Computed values

When ThCu2H2 (space group P6/mmm) is calculated with optB86b-vdW, the computed electronic band gap is 0.00 eV.
Measurements on Li2CdGeSe4 (Pna21) find a band gap of 2.5 eV (powder, diffuse reflectance). We ran DFT (PBE) on Li2CdGeSe4 (space group I-42m) and found that its computed electronic band gap is 1.32 eV.
We ran HSE06+D3(BJ) on a sheet of AsSbSTe2 (remark: doubtful: the k-points may have missed a band edge, or a crossing of bands) and found that its computed electronic band gap is 1.36 eV.
When HfSiC2 (space group P3m1) (-3% (0001) biaxial strain) is calculated with HSE06@PBE, the computed electronic band gap is 1.39 eV.
Measurements on unstrained TiO2 (phase not stated) find a band gap of 3.0 eV (bulk). We ran hybrid DFT (HSE06) on titanium dioxide (space group P4_2/nmc) (lattice fixed to that of ZrO2) and found that its computed electronic band gap is 3.03 eV.
Measurements on unstrained Pd0.5Co0.5 (alloy) find a band gap of 0 eV (metallic, no gap). When CoPd (space group P-6m2) (uniaxial strain ∥ [11-20]: +2.4%, transverse dimensions constant) is calculated with DFT (LDA), the computed electronic band gap is 0.00 eV.
We ran GW (G₀W₀@PBE) on ScGa2AlO6 (space group R3) and found that its computed electronic band gap is 6.10 eV.
When ordered Mg0.4Cd0.2Zn0.4Se (space group Imm2) is calculated with HSEsol, the computed electronic band gap is 2.32 eV.
When TaPtS4 (space group P2/m) (at 1 GPa) is calculated with optB88-vdW, the computed electronic band gap is 0.00 eV.
When Pt5TlSi (space group P4/mmm) (+0.75% biaxial strain in the (001) plane) is calculated with AM05, the computed electronic band gap is 0.00 eV.
We ran DFT (r2SCAN) on MnFe2Pd3Ni6 (space group Pmm2) and found that its computed electronic band gap is 0.00 eV.
When ZrTaGe2 (space group Pmm2) (under uniaxial strain of -0.8% in the [010] direction) is calculated with DFT (r2SCAN), the computed electronic band gap is 0.00 eV.
Measurements on unstrained ZnS (8H, P63mc) find a band gap of 3.83 eV. We ran HSE06@PBE on 8H-zinc sulfide (space group P6_3mc) (+2.4% (0001) biaxial strain, out-of-plane dimension fixed) and found that its computed electronic band gap is 3.02 eV.
In experiments on unstrained ZnO (P63mc), the band gap is 3.3 eV (298 K). We ran HSE06@PBE on zinc oxide (shear strain of +5.4% between the [0001] and [11-20] directions) and found that its computed electronic band gap is 2.40 eV.
When InBN2 (space group P3m1) is calculated with GW (G₀W₀@PBE), the computed electronic band gap is 1.60 eV.
In experiments on unstrained CrB (orthorhombic, Bf type, Cmcm), the band gap is 0 eV (metallic, no gap). When tetragonal chromium monoboride (uniaxial strain ∥ [100]: -1.5%, transverse dimensions constant) is calculated with rev-vdW-DF2, the computed electronic band gap is 0.00 eV.
We ran HSE06@PBE on Sr2SiCO6 (space group R32) and found that its computed electronic band gap is 5.13 eV.
When KLaZr2O6 (space group Pmm2) is calculated with optB86b-vdW, the computed electronic band gap is 3.30 eV.
When ZrSiC2 (space group P6_3mc) (-2% (10-10) biaxial strain) is calculated with DFT (PBE) (remark: doubtful: the k-points may have missed a band edge, or a crossing of bands), the computed electronic band gap is 0.77 eV.
We ran HSE06@PBE on ordered Ga0.5Al0.5N (space group P3m1) (ordering with P3m1 symmetry, 33% of pairs unlike) and found that its computed electronic band gap is 4.11 eV.
When InCu7O4 (space group C2/m) is calculated with PBE+D3(BJ), the computed electronic band gap is 0.28 eV.
We ran TPSS on ordered PtGe0.25Si0.75 (space group Cmc2_1) (-1% (001) biaxial strain) and found that its computed electronic band gap is 0.00 eV.
We ran hybrid DFT (HSE06) on Pb2TiRuO6 (space group P4/mmm) (remark: doubtful: a missing or small moment may come from starting with too little spin, or none) and found that its computed electronic band gap is 0.00 eV.
When Sc2O2Se (space group I4/mmm) (at 3 GPa) is calculated with HSEsol, the computed electronic band gap is 1.94 eV.